We ran r2SCAN+D3 on lacunar spinel AlV4S8 [F-43m] and found that its net magnetic moment is 0.38 μB per atom.
We ran HSE06+D3 on GdCd4O(BO3)3 [Cm] and found that its spin moment of Gd is 6.85 μB.
When TiAl (P4/mmm) is measured, the formation enthalpy is -0.377 eV per atom. When gamma-TiAl [P4/mmm] is calculated with HSE06+D3, the formation energy is -0.49 eV per atom.
We ran HSE06+D3 on YCl3 [C2/m] and found that its theoretical band gap is 5.87 eV.
When NaIn(TeO3)2 [Pbca] is calculated with RPBE, the formation energy is -1.17 eV per atom.
In the lab, CaS (Fm-3m) shows a highest zone-centre phonon of 229 cm⁻¹ (single crystal, infrared reflection). When rock salt CaS is calculated with r2SCAN+D4 (remark: without LO-TO splitting), the highest zone-center phonon frequency is 233 cm⁻¹.
Experimentally, BiMnO3 (C2/c) has a saturation moment per atom of 0.72 μB (monoclinic distorted perovskite, ceramic, 5 K, magnetometry). We ran r2SCAN+D4 on BiMnO3 [C2/c] and found that its net magnetic moment is 0.80 μB per atom.
When cubic V3Si is calculated with revPBE+D3, the net magnetic moment is 0.00 μB per atom.
We ran PBE0 on Ba3MgTa2O9 [P-3m1] (on the r2SCAN structure) and found that its theoretical least direct gap is 5.82 eV.
Measurements on PtGe (Pnma) find a = 5.719, b = 3.697, c = 6.084 Å (diffraction, on the paper's own axes). When MnP-type PtGe [Pnma] is calculated with GGA-PBE, the lattice constant a is 5.829 Å, the lattice constant b is 3.751 Å and the lattice constant c is 6.175 Å.
We ran r2SCANh on Hf2Au [I4/mmm] and found that its formation energy is -0.47 eV per atom.
Measurements on BiCu3S3 (P212121) find a formation enthalpy of -209.9 kJ/mol (powder, 298 K, EMF with solid electrolyte). When BiCu3S3 [P212121] is calculated with GGA-PBEsol (remark: it relaxed far from the starting structure), the formation energy is -0.23 eV per atom.
We ran r2SCAN+U, harmonic on ZnCr2O4 [Fd-3m] (remark: with Born charges and ε∞ in PBEsol+U) and found that its highest phonon at Γ with LO-TO splitting is 689 cm⁻¹.
We ran r²SCAN on CsSbSe2 [P21/c] and found that its formation energy is -0.84 eV per atom.
In the lab, Gd3Ga5O12 (Ia-3d) shows a volume of 11.87 Å³/atom (diffraction). When Gd3Ga5O12 [Ia-3d] is calculated with r2SCAN+D4, the volume is 11.8 Å³ per atom.
We ran HSE06+D3 on spinel HgCr2Se4 (remark: D3 may have made this false) and found that its volume is 21.5 Å³ per atom.